{"formula": "La3Ag3Bi4", "sg": "I-43d", "xc": "PBE", "crystal density [g/cc]": 9.16, "decomposition energy ΔE_d (compound minus competing phases) [meV atom⁻¹]": 12, "cohesive energy (E_coh) [eV atom⁻¹]": 3.69}
{"formula": "LaSi2", "sg": "P6/mmm", "xc": "r2SCAN", "average volume per atom [Å3/atom]": 21.7}
{"formula": "U2PS", "sg": "R-3m", "xc": "r2SCAN+rVV10", "largest site-resolved magnetic moment [Bohr magnetons]": 2.23, "magnetic polarization J [T]": 0.69, "absolute DOS spin polarization at E_F [%]": 8, "energy of the lowest non-ferromagnetic order relative to the ferromagnetic state [meV per magnetic atom]": 19}
{"formula": "chalcopyrite BeSnAs2", "xc": "HSE06", "calculated band gap [eV]": 1.33}
{"formula": "Cs2NiAs4", "sg": "Cccm", "xc": "r2SCAN", "average volume per atom [Å3/atom]": 32.4}
{"formula": "NaV2O4", "sg": "Pmmn", "xc": "r2SCAN+U", "crystal density [g/cc]": 3.76, "decomposition energy ΔE_d (compound minus competing phases) [meV atom⁻¹]": 35}
{"formula": "NaAlP2S6", "sg": "Fdd2", "xc": "r2SCAN", "incompressibility [GPa]": 23}
{"formula": "Ba3TiRe2O9", "sg": "Amm2", "xc": "r2SCAN+U", "ΔH_f [eV atom⁻¹]": -2.74}
{"formula": "KF", "sg": "Pm-3m", "observed": "KF (Fm-3m): formation enthalpy -562.6 kJ/mol (298 K)", "xc": "r2SCAN", "ΔH_f [eV atom⁻¹]": -2.87}
{"formula": "ThI2Cl2", "sg": "Imma", "xc": "HSE06", "calculated band gap [eV]": 3.67}
{"formula": "Ag2PbSe3", "sg": "Cmc21", "xc": "r2SCAN+rVV10", "ΔH_f [eV atom⁻¹]": -0.13}
{"formula": "BPS4", "sg": "I222", "observed": "BPS4 (alloy, Ibam): band gap 3.3 eV (UV-vis-NIR spectroscopy)", "xc": "r2SCAN+rVV10", "calculated minimum direct energy gap [eV]": 2.40}
{"formula": "BaGeB2O6", "sg": "P1", "xc": "PBE", "magnetic moment [μB/atom]": 0.00}
{"formula": "FeRu4Si3", "sg": "Im-3m", "xc": "r2SCAN+rVV10", "crystal density [g/cc]": 9.13, "cohesive energy (E_coh) [eV atom⁻¹]": 6.35, "electronic DOS g(E_F) [per eV per atom]": 0.155}
{"formula": "Eu2YBe2Si4", "sg": "P-3m1", "xc": "r2SCAN", "magnetic moment [μB/atom]": 1.60}
{"formula": "Pd5O2F6", "sg": "P-42m", "xc": "r2SCAN", "calculated band gap [eV]": 0.00}
{"formula": "CaHBr", "sg": "P4/nmm", "xc": "PBE", "ΔH_f [eV atom⁻¹]": -1.34}
{"formula": "β-GaS", "observed": "bulk modulus 37 GPa", "xc": "r2SCAN+rVV10", "incompressibility [GPa]": 36}
{"formula": "chalcopyrite-type LiPN2", "observed": "volume 9.31 Å³/atom (diffraction)", "xc": "PBE", "average volume per atom [Å3/atom]": 9.5}
{"formula": "PtHfTe", "sg": "P4/nmm", "xc": "r2SCAN", "ΔH_f [eV atom⁻¹]": -0.93}
{"formula": "LiAlSiO4", "sg": "C2221", "observed": "LiAlSiO4 (α-eucryptite): density 2.67 g/cm³", "xc": "r2SCAN", "crystal density [g/cc]": 2.60, "decomposition energy ΔE_d (compound minus competing phases) [meV atom⁻¹]": 47, "cohesive energy (E_coh) [eV atom⁻¹]": 6.02}
{"formula": "rutile GeO2", "sg": "P42/mnm", "xc": "r2SCAN", "magnetic moment [μB/atom]": 0.00}
{"formula": "FeThRuO6", "sg": "P21/m", "xc": "r2SCAN+U", "magnetic moment [μB/atom]": 0.00}
{"formula": "Ta5N6", "sg": "P-62m", "observed": "Ta5N6 (P63/mcm): volume 10.92 Å³/atom (diffraction)", "xc": "r2SCAN", "average volume per atom [Å3/atom]": 12.3}
{"formula": "HoThAsSe", "sg": "P4/mmm", "xc": "r2SCAN", "incompressibility [GPa]": 97}
{"formula": "oxyvanite (V3O5)", "xc": "r2SCAN", "magnetic moment [μB/atom]": 0.62}
{"formula": "FeAu(CN)3", "sg": "P-1", "xc": "r2SCAN", "average volume per atom [Å3/atom]": 16.1}
{"formula": "SrMgSb2", "sg": "Imm2", "xc": "r2SCAN", "magnetic moment [μB/atom]": 0.00}
{"formula": "PtCuSi", "sg": "Pnma", "xc": "r2SCAN", "incompressibility [GPa]": 154}
{"formula": "CsPtBi", "sg": "P21/m", "case": "nonmagnetic calculation", "xc": "r2SCAN", "ΔH_f [eV atom⁻¹]": -0.39}
{"formula": "ScFe6Be6", "sg": "Immm", "xc": "r2SCAN", "magnetic moment [μB/atom]": 0.87}
{"formula": "LiAcSiS4", "sg": "Ama2", "xc": "HSEsol", "calculated minimum direct energy gap [eV]": 3.74, "crystal density [g/cc]": 4.11, "decomposition energy ΔE_d (compound minus competing phases) [meV atom⁻¹]": -35}